First-principles data

DFT-r2SCAN predicts that hP12-WB2 has an electron phonon coupling lambda of 0.36, a three lowest branches share of lambda of 25 %, a superconducting temperature of 0.23 K, a superconducting temperature anisotropic of 0.32 K, a superconducting temperature by McMillan's formula of 0.27 K and a superconducting temperature by Allen and Dynes formula of 0.28 K.

PBEsol + spin-orbit coupling gives Ti3Ir2Ga3 (space group P-62m) an electron phonon coupling lambda of 0.32, a three lowest branches share of lambda of 20 %, a superconducting temperature of 0.00 K, a superconducting temperature anisotropic of 0.00 K, a Sommerfeld coefficient with phonon enhancement of 7.9 mJ/(K² mol of formula units) and a states of both spins at Fermi level of 0.31 per eV per atom.

DFT-r2SCAN predicts that Sr3Rh8B6 (space group #69) has an electron phonon coupling lambda of 0.28, a three lowest branches share of lambda of 7 %, a superconducting temperature of 0.00 K, a superconducting temperature anisotropic of 0.12 K, a Sommerfeld coefficient with phonon enhancement of 14 mJ/(K² mol of formula units) and a states of both spins at Fermi level of 0.27 per eV per atom. In the lab, it shows a superconducting temperature of 3.4 K.

DFT-r2SCAN predicts that TiSb2 (space group I4/mcm) has an electron phonon coupling lambda of 0.10, a three lowest branches share of lambda of 25 %, a superconducting temperature of 0.00 K, a superconducting temperature anisotropic of 0.00 K, a Sommerfeld coefficient with phonon enhancement of 1.1 mJ/(K² mol of formula units) and a states of both spins at Fermi level of 0.15 per eV per atom.